First-principles data

a (010)-oriented FeCoNi surface (Imm2, orthorhombic) (d_slab = 3.5 Å) was studied in DFT-LDA, where its highest spin moment of any atom equals 2.608 μB.
Within r²SCAN, copper chromium disulfide (CuCrS2) (R3m, rhombohedral) is found to have a highest spin moment of any atom of 2.829 μB. Experimentally, CuCrS2 (R3m) has an ordered moment of 2.37 μB (for Cr, by neutron diffraction).
Bi_{Mo} (site 2 of 3) in WMo3S8 (Pmm2, orthorhombic) (substituted fraction x = 1/6) was studied in HSE, where its highest spin moment of any atom equals 0.341 μB.
N_{O} (6-fold site) in lanthanum sesquioxide (La2O3) (P-3m1, trigonal) (biaxial ε_∥ = -1% on (0001), doping level 1/18) was studied in GGA-PBEsol (remark: doubtful), where its highest spin moment of any atom equals 0.523 μB.
Within revPBE, NiAg (P4/mmm, tetragonal) is found to have a highest spin moment of any atom of 0.321 μB.
scacchite (manganous chloride) was studied in LDA (VWN)+U (remark: not the ground state), where its highest spin moment of any atom equals 4.571 μB.
Neutral V_{Cl} in CaFCl (P4/nmm, tetragonal) (biaxial ε_∥ = +0.75% on (001), 24 atoms/cell) was studied in r²SCAN, where its highest spin moment of any atom equals 0.064 μB.
Within vdW-DF-C09, FeAlF5 (Immm, orthorhombic) is found to have a highest spin moment of any atom of 3.663 μB.
N substituting for O in wurtzite ZnO (P63mc) (5.56% N) was studied in GGA-PBEsol, where its highest spin moment of any atom equals 0.232 μB.
Within HSE06+D3(BJ)-ATM, the (010) surface of TiVO4 (Pmn21) (11.1 Å film) is found to have a highest spin moment of any atom of 1.012 μB.
A freestanding sheet of GeCrTe3 (R-3, rhombohedral) (layer number N = 1) was studied in LDA+U, where its highest spin moment of any atom equals 3.406 μB.
MnFeB8 (P2/m) was studied in GGA-PBE, where its highest spin moment of any atom equals 0.504 μB.
Within LDA+U, a sheet of CrSiTe3 is found to have a highest spin moment of any atom of 3.519 μB.
A sheet of FeCl3 (P312) (1 layer) was studied in rev-vdW-DF2, where its highest spin moment of any atom equals 3.829 μB.
copper(II) aluminate spinel was studied in r²SCAN, where its highest spin moment of any atom equals 0.666 μB.
CrAlO2Cl2 (Pmm2, orthorhombic) was studied in r2SCAN+rVV10, where its highest spin moment of any atom equals 2.895 μB.
Within r²SCAN, a neutral Sb vacancy in Al3PAsSb (P3m1) (24-atom cell) is found to have a highest spin moment of any atom of 0.079 μB.
N_{O} (4-fold site) in SnSiO4 (Cmmm, orthorhombic) (6.25% N doping) was studied in r²SCAN (remark: doubtful), where its highest spin moment of any atom equals 0.629 μB.
Within GGA-PBE, V2CoNiGe2 (P-4m2) is found to have a highest spin moment of any atom of 0.446 μB.
Mn_{Cr} in eskolaite (chromium sesquioxide) (substituted fraction x = 1/16) was studied in r²SCAN (remark: doubtful: two programs disagree under PBEsol), where its highest spin moment of any atom equals 3.727 μB.
A sheet of CrPS4 (C2/m) (1 layer) was studied in DFT-LDA, where its highest spin moment of any atom equals 2.896 μB.
Na4MnFeCl8 (P2/m, monoclinic) was studied in optB86b-vdW+U, where its highest spin moment of any atom equals 4.611 μB.
F_{O} (site 2 of 3) in lithium chromate(V) (Li3CrO4) (Pmn21, orthorhombic) (6.25% F doping) was studied in TASK, where its highest spin moment of any atom equals 1.939 μB.
Neutral V_{Cl} (site 2 of 3) in Cs6Cl5Br (Cmmm, orthorhombic) (periodic cell with 24 atoms) was studied in GGA-PBEsol, where its highest spin moment of any atom equals 0.006 μB.
a (100)-oriented GdPd2P2 surface (I4/mmm, tetragonal) (d_slab = 8.2 Å) was studied in GGA-PBE, where its highest spin moment of any atom equals 6.923 μB.
Hf substituting for Ta (site 2 of 2) in NaLiTa2O6 (R3) (1 in 8) was studied in r²SCAN, where its highest spin moment of any atom equals 0.120 μB.
Within GGA-PBE, Sn substituting for Bi in Li2NbBiO6 (R3) (1 in 4) is found to have a highest spin moment of any atom of 0.059 μB.
a (001)-oriented K2NiF4-type dipotassium manganese tetrafluoride surface (d_slab = 19.7 Å) was studied in DFT-LDA, where its highest spin moment of any atom equals 4.857 μB.
N substituting for O (next to 4 Al) in Al4SiO8 (C2/m) (6.25% N) was studied in GGA-PBE (remark: doubtful), where its highest spin moment of any atom equals 0.240 μB.
a (11-20)-oriented AgCrTe2 surface (R3m, rhombohedral) (d_slab = 8.2 Å) was studied in DFT-LDA, where its highest spin moment of any atom equals 3.495 μB.
Within DFT-LDA, MnNiAs2O6 (R3m) is found to have a highest spin moment of any atom of 2.733 μB.
A neutral Si vacancy (next to 4 Si) in GeSi3 (P-4m2) (64-atom cell) was studied in HSE, where its highest spin moment of any atom equals 0.082 μB.